Simulation summary

With DFT-LDA, we obtain for the (101) surface of MgSc3Ni2 (space group P4/mmm) (9.1 Å film) a N(E) within ~0.2 eV of E_F of 0.997 states/eV per atom.
Calculations on a (11-20)-oriented surface of rhombohedral Ti2RhN (space group R-3m) (5.8 Å thick film) with DFT (PBEsol) yield a N(E) within ~0.2 eV of E_F of 0.921 states/eV per atom.
Calculations on a (101)-oriented surface of tetragonal ScCr2Ga4 (space group I4/mmm) (7.8 Å thick film) with SOGGA (remark: doubtful) yield a N(E) within ~0.2 eV of E_F of 0.691 states/eV per atom, a spin polarization near the Fermi level of -12.47 % and a maximum local spin moment of 2.508 Bohr magnetons.
Calculations on a (001)-oriented film of TiGa2 (thickness ≈ 12 Å) with hybrid DFT (HSE06) yield a N(E) within ~0.2 eV of E_F of 0.287 states/eV per atom.
Calculations on a sheet of TaMoS2Te2 (space group Pm) (1 layer) with hybrid DFT (HSE06) yield a N(E) within ~0.2 eV of E_F of 0.306 states/eV per atom.
With DFT (r2SCAN), we obtain for a (10-10)-oriented surface of hexagonal Sc3Rh2PdGa3 (space group P-62m) (6.2 Å thick film) (remark: doubtful) a N(E) within ~0.2 eV of E_F of 0.649 states/eV per atom.
Calculations on half-Heusler HfRuSb with hybrid DFT (HSE06) yield a N(E) within ~0.2 eV of E_F of 0.946 states/eV per atom and an average band velocity magnitude at E_F of 3.758 10⁵ m/s.
Calculations on a (100)-oriented surface of monoclinic Zr2Ta2WC5 (space group C2/m) (13.8 Å thick film) with DFT (r2SCAN) yield a N(E) within ~0.2 eV of E_F of 0.276 states/eV per atom.
Calculations on hexagonal SrPtAs (space group P-6m2) with DFT (PBEsol) yield a N(E) within ~0.2 eV of E_F of 0.490 states/eV per atom and an average band velocity magnitude at E_F of 5.916 10⁵ m/s.
Calculations on a (10-10)-oriented surface of hexagonal YRh2Sn (space group P6_3/mmc) (11.5 Å thick film) with DFT (PBEsol) yield a N(E) within ~0.2 eV of E_F of 0.714 states/eV per atom.
Calculations on a (110)-oriented surface of monoclinic Si2C (disilicon carbide) (space group P2/m) (7.7 Å thick film) with DFT (r2SCAN) yield a N(E) within ~0.2 eV of E_F of 0.188 states/eV per atom.
With DFT (r2SCAN), we obtain for a (100)-oriented surface of orthorhombic VPd2 (space group Immm) (9.4 Å thick film) a N(E) within ~0.2 eV of E_F of 1.052 states/eV per atom.
With hybrid DFT (HSE06), we obtain for a (110)-oriented surface of tetragonal Sc5AuAl4 (space group P4/mmm) (9.5 Å thick film) a N(E) within ~0.2 eV of E_F of 0.482 states/eV per atom.
With hybrid DFT (HSE06), we obtain for a (0001)-oriented surface of rhombohedral MgNi2Cu3 (space group R-3m) (18.8 Å thick film) (remark: doubtful) a N(E) within ~0.2 eV of E_F of 0.449 states/eV per atom.
Calculations on orthorhombic Ag2TeS (space group Cmc2_1) with DFT (PBEsol) yield a N(E) within ~0.2 eV of E_F of 0.153 states/eV per atom.
Calculations on the (110) surface of Ta8Ir (space group I4/mmm) (13.7 Å film) with DFT (r2SCAN) yield a N(E) within ~0.2 eV of E_F of 0.914 states/eV per atom.
Calculations on cubic NiSi2 (nickel disilicide) (space group Fm-3m) with hybrid DFT (HSE06) yield a N(E) within ~0.2 eV of E_F of 0.236 states/eV per atom and an average band velocity magnitude at E_F of 7.685 10⁵ m/s.
Experiment gives Fe2AlB2 (Cmmm) an ordered moment of 1.3 μB (for Fe, at 8 K, by neutron diffraction, on a powder). Calculations on Fe2AlB2 (space group P4/mbm) with HISS yield a N(E) within ~0.2 eV of E_F of 0.120 states/eV per atom, a spin polarization near the Fermi level of 9.72 % and a maximum local spin moment of 1.905 Bohr magnetons.
With hybrid DFT (HSE06), we obtain for a (010)-oriented surface of orthorhombic Nb11Mo (space group Cmmm) (13.8 Å thick film) a N(E) within ~0.2 eV of E_F of 1.055 states/eV per atom.
Calculations on CaPdIn2 (space group Cmcm) with DFT (r2SCAN) yield a N(E) within ~0.2 eV of E_F of 0.386 states/eV per atom.
Calculations on a (001)-oriented surface of monoclinic AgInSn3 (space group C2/m) (17.4 Å thick film) with hybrid DFT (HSE06) yield a N(E) within ~0.2 eV of E_F of 0.384 states/eV per atom.
With hybrid DFT (HSE06), we obtain for the (101) surface of La5Ag4Cu (space group P4/mmm) (10.8 Å film) a N(E) within ~0.2 eV of E_F of 0.577 states/eV per atom.
With MS-B86bl, we obtain for a (010)-oriented surface of orthorhombic Ag3SF2 (space group Immm) (4.9 Å thick film) a N(E) within ~0.2 eV of E_F of 0.245 states/eV per atom.
Calculations on a (11-20)-oriented surface of rhombohedral BaZn2Al (space group R3m) (4.3 Å thick film) with DFT (PBEsol) (remark: doubtful) yield a N(E) within ~0.2 eV of E_F of 0.876 states/eV per atom.